Computed values

Tl3AsSe3 (R3m), +2.25% uniaxial strain along [1-100] by PET-OMAD-S (machine-learned potential) => average volume per atom 28.0 Å³ per atom; vs measured: unstrained Tl3AsSe3 (R3m): volume = 28.50 Å³/atom (diffraction)
Bi₅InMg₂ (#139) by HSE06 hybrid DFT => average volume per atom 28.5 Å³ per atom
SnMnGe (#107), moments aligned in the same direction by DFT-LDA (remark: doubtful) => average volume per atom 15.8 Å³ per atom
Fe₂Sb₃ (#167), (0001) biaxial strain, ε = -0.75% by rVV10 (remark: doubtful) => average volume per atom 20.1 Å³ per atom